Simulation summary

[HSE06 hybrid DFT] pyrite-type SiN2, -2.4% biaxial strain in the (001) plane: cell volume per atom = 7 Å³/atom
[r2SCAN meta-GGA] V5Mo3 in P4/mmm, tetragonal, +2.4% uniaxial strain along [001]: cell volume per atom = 14 Å³/atom
[DFT (PBEsol)] Pb3Ag2Zn2P4 in P-3m1, trigonal: cell volume per atom = 21 Å³/atom
[r²SCAN+D3(BJ)] C4Br2F6Te in C2/c, monoclinic, at 4.5 GPa: cell volume per atom = 15 Å³/atom
[r2SCAN meta-GGA] ZnTa2O6 in P42/mnm, +1.5% biaxial strain in the (100) plane: cell volume per atom = 12 Å³/atom; vs lab value: unstrained ZnTa2O6 (Pbcn): volume = 11.32 Å³/atom (diffraction)
[HSE06 hybrid DFT] Gd2CuPtAl8Ge4 in C2/m: cell volume per atom = 19 Å³/atom
[BEEF-vdW] CaLa2O4 in Fd-3m, cubic: cell volume per atom = 19 Å³/atom
[DFT (PBEsol)] Ca2GdIn9 in I4/mmm, tetragonal: cell volume per atom = 25 Å³/atom